Simulation summary

Within r2SCAN+rVV10, Pt<sub>3</sub>GeSe<sub>5</sub> [Pnma, no. 62] is found to have an atomic volume of 20.2 Å^3/atom. Within r2SCAN+U, Cs<sub>2</sub>TlFeF<sub>6</sub> [Fm-3m, no. 225] is found to have an atomic volume of 19.6 Å^3/atom. Within DFT-r2SCAN, SrNbWO<sub>6</sub> [P4mm, no. 99] is found to have an atomic volume of 13.4 Å^3/atom. NiIn<sub>2</sub> [Fm-3m, no. 225] was studied in DFT-r2SCAN, where its atomic volume equals 19.5 Å^3/atom. Sr<sub>3</sub>ZrO<sub>5</sub> [P-1, no. 2] was studied in DFT-r2SCAN, where its atomic volume equals 16.1 Å^3/atom. CaCdAlAsS<sub>2</sub> [R3m, no. 160] was studied in r2SCAN+rVV10, where its atomic volume equals 23.6 Å^3/atom. GeSiSe4 [P-1] was studied in r2SCAN+rVV10, where its atomic volume equals 26.9 Å^3/atom. Within r2SCAN+rVV10, VSbP [P1, no. 1] is found to have an atomic volume of 19.0 Å^3/atom. Within DFT-r2SCAN, Ni2CoS6 [Pbca] is found to have an atomic volume of 14.9 Å^3/atom. VO [Pmmn, no. 59] was studied in DFT-r2SCAN, where its atomic volume equals 9.7 Å^3/atom. In experiments on VO (Fm-3m), the volume is 8.57 Å³/atom (diffraction). Nb<sub>7</sub>B<sub>2</sub> [Pmmn, no. 59] was studied in DFT-r2SCAN, where its atomic volume equals 15.1 Å^3/atom. Within r2SCAN+rVV10, FeScSe<sub>3</sub> [C2/m, no. 12] is found to have an atomic volume of 21.8 Å^3/atom.